| Formula | Space group | System | Theory | Remark | Result | observed |
|---|---|---|---|---|---|---|
| orthorhombic V2Co3Ni | Cmmm | at 5 gigapascals | HSE06 | - | lowest zone-center optical phonon frequency (negative if imaginary) 115.1 cm^-1 | - |
| Li2PdCu9 | P-3m1 | - | PBEsol | - | bulk modulus B_0 131 GPa | - |
| cubic CrNi5 | F-43m | - | HSE06 | not the ground state | bulk modulus B_0 188 GPa | - |
| 4H-tin disulfide | - | shear strain of +1.8% between the [0001] and [1-100] directions | evGW0@r2SCAN | - | computed bandgap energy 2.63 eV | unstrained SnS2 (4-layer polytype, P63mc): band gap 2.22 eV (optical absorption) |
| chalcopyrite silver aluminum telluride | - | uniaxial [110] strain of -1.6% | HSE06 | - | computed lowest direct bandgap 2.078 eV | unstrained AgAlTe2 (I-42d): band gap 2.3 eV |
| orthorhombic CoMo3 | Immm | - | r2SCAN+rVV10 | - | heat of formation 0.17 eV per atom | - |
| triclinic LiOsCl6 | P-1 | - | PBEsol | - | magnetic moment 0.00 μ_B/atom | - |
| triclinic Hg2MnZnS2Se2 | P1 | - | PBEsol+DMFT | - | largest paramagnetic-state d-shell local moment at long times 4.791 Bohr magnetons; instantaneous d-shell moment (maximum over sites) 4.813 Bohr magnetons | - |
| tetragonal HfTi2Pt4Bi4 | I-42m | - | r2SCAN | - | atomic volume 23.4 Å³/atom | - |
| monoclinic Mg2CdSc6In3 | C2/m | (100)-plane biaxial strain: +1.2% | AM05 | - | density of electronic states g(E) within roughly 0.4 eV on either side of the Fermi level 0.923 states/eV per atom | - |
| BaPbSe2 | P63/mmc | - | SCAN | - | atomic volume 32.6 Å³/atom | - |
| CsInO2 | R-3m | - | PBEsol+D3 | - | directionally averaged hole effective mass (harmonic mean) 0.880 m0; Hill-averaged shear modulus G_H 47.06 GPa; polycrystalline Young's modulus (Hill) 120.8 GPa; stiffness matrix element C11 177.9 GPa; stiffness matrix element C12 67.39 GPa | - |
| orthorhombic CaAg2SiSe4 | I222 | - | HSE06 | - | heat of formation -0.80 eV per atom | - |
| tetragonal Mg2YSi2 | P4/mmm | (001)-plane biaxial strain: -1.6% | mBEEF | - | atomic volume 19.4 Å³/atom | - |
| cubic TiPd2In | Fm-3m | - | r2SCAN | - | density of electronic states g(E) within roughly 0.2 eV on either side of the Fermi level 0.803 states/eV per atom; mean carrier speed at the Fermi energy 3.200 10⁵ m/s; direction-averaged Drude plasma frequency 3.850 eV; orientation-averaged ρλ product 11.80 10⁻¹⁶ Ω m² | - |
| cubic TaRuBi | F-43m | - | PET-MAD-S 1.6+D3(BJ) (machine-learned potential) | - | bulk modulus B_0 190 GPa | - |
| BeCdZn2S4 | R3m | - | DSH | - | computed lowest direct bandgap 3.410 eV | - |
| WTaGeSi3 | Cm | - | r2SCAN | - | heat of formation -0.25 eV per atom | - |
| chalcopyrite MgSiSb2 | - | - | LDA | - | computed bandgap energy 0.98 eV | - |
| TiV2Ru | F-43m | - | PET-MAD-S 1.6 (machine-learned potential) | - | atomic volume 14.0 Å³/atom | - |
| trigonal Mo4W5 | P-3m1 | - | HSE06 | - | lowest zone-center optical phonon frequency (negative if imaginary) 125.8 cm^-1 | - |
| fergusonite LuNbO4 | C2/c | - | HSE06 | - | computed bandgap energy 5.30 eV | - |
| rhombohedral ScCuS2 | R-3m | - | PET-OMat-S (machine-learned potential) | without LO-TO splitting | ω_max(Γ) 424 cm^-1 | - |
| orthorhombic Cd2Zn2SSe3 | Amm2 | - | HSE06 | - | heat of formation -0.82 eV per atom | - |